DFT results

GaBi3Al4O12 (space group R3) / DFT-PBEsol / conduction-band effective mass: 0.61 m0
ordered Ta0.4Nb0.6N (space group R-3m), at 20 GPa / DFT (r2SCAN) / atomic volume: 10.2 Å³/atom
wurtzite CuCl (space group P63mc), +0.8% uniaxial strain along [1-100] / DFT-PBE (remark: without LO-TO splitting) / ω_max(Γ): 244 cm^-1; vs experiment: unstrained CuCl (F-43m): highest zone-centre phonon = 173 cm⁻¹ (single crystal, 80 K, Raman)
fluorite-type iridium(IV) oxide / DFT (r2SCAN) / density of states N(E) averaged over approximately E_F ± 0.2 eV: 0.446 states/eV per atom / average electron speed at the Fermi level: 4.788 10⁵ m/s
BiPF10 (space group P-1), +2% biaxial strain in the (010) plane / PBE+D3(BJ) / atomic volume: 15.5 Å³/atom
ordered SrHf0.5Zr0.5O3 (space group P4/mmm), on the lattice of Sr2HfTiO6 / AM05 / conduction-band effective mass: 0.46 m0
Cd3Zn3As4 (space group P-42m) / PET-OMat-S (machine-learned potential) (remark: without LO-TO splitting) / ω_max(Γ): 171 cm^-1
Sn3PO4F3 (space group R3), +1.6% uniaxial strain along [1-100], other dimensions held / DFT-PBE / elastic strain energy: -0.070 meV atom⁻¹ / axial stress under uniaxial loading (tensile positive): 0.342 GPa
Ba2LaTaO6 (space group C2/m), -2% biaxial strain in the (001) plane / PET-MAD-S 1.6 (machine-learned potential) / elastic strain energy: 6.839 meV atom⁻¹ / direction-averaged in-plane stress σ_ip (positive for tension): -3.437 GPa
MnNbAs2 (space group P-3m1), +2% biaxial strain in the (0001) plane / MACE-MPA-0 (machine-learned potential) / atomic volume: 17.3 Å³/atom
In3Al2NSb4 (space group R3m) / DFT-PBEsol / crystallographic density D_x: 5.246 g cm⁻³ / mean nearest-neighbour (NN) spacing: 2.554 Å / a-axis lattice constant: 4.297 Å / unit-cell edge length c: 53.42 Å / mean distance d_avg of the 4 nearest atoms from the Sb site: 2.713 Å
CdNiCl4 (space group C2/m), +1.2% uniaxial strain along [010] / rVV10 / atomic volume: 22.6 Å³/atom
ordered WS1.75Se0.25 (space group P3m1) / rev-vdW-DF2 / calculated band-gap energy: 0.83 eV
ordered Ga0.2Sc0.6Al0.2N (space group Cm) / DFT (r2SCAN) / calculated band-gap energy: 1.22 eV
V2SSe3 (space group P3m1) / DFT-PBE / total magnetic moment per atom: 0.28 μB per atom
ordered LiTa0.5Nb0.5O3 (space group R-3), +2.4% uniaxial strain along [0001], other dimensions held / DFT (LDA) / elastic strain energy: 4.885 meV atom⁻¹ / axial stress under uniaxial loading (tensile positive): 7.072 GPa
SnSi3C (space group C2/m) / DFT-PBEsol (remark: doubtful) / density of states N(E) averaged over approximately E_F ± 0.2 eV: 0.321 states/eV per atom
ordered Ga0.5Al0.5As0.5Sb0.5 (space group R3m) / DFT-PBEsol / hole conductivity effective mass (directional harmonic mean): 0.106 m0
cadmium diiodide, atomically thin sheet, +0.75% biaxial strain in its plane / WC / CBM depth below vacuum: 3.76 eV
La2YAl3O9 (space group Cmmm), +0.8% biaxial strain in the (001) plane / optB88-vdW / hole conductivity effective mass (directional harmonic mean): 0.867 m0
rock-salt burnt lime (space group Fm-3m), +1% biaxial strain in the (001) plane / rigid-ion Morse (force field) / atomic volume: 13.8 Å³/atom; vs experiment: unstrained CaO (Fm-3m): volume = 13.92 Å³/atom (300 K, diffraction)
GaVC2 (space group P3m1), +1.5% uniaxial strain along [0001] / DFT-PBEsol / a-axis lattice constant: 3.364 Å / unit-cell edge length c: 9.484 Å / crystallographic density D_x: 5.171 g cm⁻³ / mean nearest-neighbour (NN) spacing: 1.937 Å / min. Ga–1NN distance: 1.977 Å / maximum distance from Ga to its first-shell neighbors: 2.089 Å
ordered ZnS0.5Se0.5 (space group P-4m2), +2.4% biaxial strain in the (110) plane / revPBE+D3 / calculated minimum direct band gap: 1.819 eV
Lu2NAs (space group P3m1) / DFT-PBEsol (remark: doubtful) / E_form: -1.13 eV per atom